Task: estimate the PBE+U result for LuTlNi6O8 in Pm-3, cubic.
Answer: formation energy per atom -1.21 eV per atom

Q: What does PBE give for Ga3AlN4 in P3m1?
A: The Debye characteristic temperature from elastic data is 662.9 K.

Q: What does rev-vdW-DF2 give for PtReSe4 in P3m1?
A: The magnetic moment per atom is 0.15 μ_B/atom.

Task: estimate the SevenNet-l3i5 (machine-learned potential) result for h-magnesia in P63/mmc, hexagonal (started as wurtzite).
Answer: cell volume per atom 11.4 Å3/atom
Experimentally, MgO (Fm-3m) has a volume of 9.44 Å³/atom (diffraction).

Q: What does PBE give for AuCuSn2 in Pnnm, orthorhombic (-1.5% biaxial strain in the (100) plane)?
A: The cell volume per atom is 21.3 Å3/atom.

Q: What does PBE give for PbHf2SiO8 in Imm2, orthorhombic (remark: doubtful: it includes the strain energy of another functional's geometry)?
A: The formation energy per atom is -2.42 eV per atom.

Q: What does PBE give for Hf2SnO6 in P-3m1, trigonal (remark: doubtful: it includes the strain energy of another functional's geometry)?
A: The formation energy per atom is -2.71 eV per atom.

Task: estimate the LDA result for PdNi in Pmmn (no spin).
Answer: ΔE relative to the ferromagnetic (FM) start 50.54 meV per Ni atom